Computed values

DFT-HSE06 run on RbSnSb (P63mc, #186) finished: calculated energy band gap = 0.67 eV
DFT-HSE06 run on WMoSe2S2 (P-6m2, #187) finished: calculated energy band gap = 1.25 eV [observed: WMoSe2S2 (alloy, P63/mmc): optical gap 1.74 eV (nanostructure, UV-Vis absorbance)]
DFT-r2SCAN run on ZnTa3Se6 (P6322, #182) finished: calculated energy band gap = 0.00 eV
DFT-HSE06 run on Tl2Ta2O7 (Imma, #74) finished: calculated energy band gap = 0.59 eV
DFT-HSE06 run on Mn3VN4 (Pm-3m) finished: calculated energy band gap = 0.00 eV
DFT-r2SCAN run on yttrium sesquicarbide (Y2C3) (I-43d, #220) finished: calculated energy band gap = 0.00 eV [observed: band gap 0 eV (Pu2C3 type, a metal, no gap)]
DFT-HSE06 run on melilite-type strontium magnesium disilicate finished: calculated energy band gap = 6.33 eV [observed: optical gap 7.29 eV (powder, 10 K, host exciton peak in synchrotron VUV excitation spectrum)]
r²SCAN+rVV10 run on KNa7(C2O4)4 (P1) finished: calculated energy band gap = 3.68 eV